Calculated properties

[WC] BaAl2ZrO6 in R32: calculated smallest direct gap = 3.125 eV
[HSE06] monoclinic ordered Ag2GeS2Te0.5Se0.5 in Cm: calculated smallest direct gap = 1.441 eV
[OFR2] CClF3 in Cmc21: calculated smallest direct gap = 6.961 eV
[r2SCAN] MgSn5S6 in C2/m: calculated smallest direct gap = 0.528 eV
[optB88-vdW] trigonal CsRbCdFeH6 in P3m1, in the CsRbMgFeH6 lattice: calculated smallest direct gap = 1.508 eV
[HSE06+D3(BJ)] orthorhombic CCl2F3I in Cmce, uniaxially strained by -1.2% along [001]: calculated smallest direct gap = 3.373 eV, reciprocal of the direction-averaged inverse hole effective mass = 1.359 m0
[MS2] trigonal ordered In0.5Ga0.5N in P-3m1: calculated smallest direct gap = 0.739 eV [experiment: In0.5Ga0.5N (alloy, wurtzite, P63mc): band gap 1.75 eV (film, 295 K, optical absorption)]
[HSE06] cubic Be4FeSi in F-43m: calculated smallest direct gap = 1.433 eV
[TPSS] GaAl4P2As3 in R3m: calculated smallest direct gap = 1.730 eV
[r2SCAN] Be3Zn4S5Se2 in R3m, +6.75% shear strain between [1-100] and [0001]: calculated smallest direct gap = 3.159 eV
[optB88-vdW] C10H15N3S8 in P1: calculated smallest direct gap = 1.560 eV
[HSE06] PbZn6Te7 in R3m: calculated smallest direct gap = 1.773 eV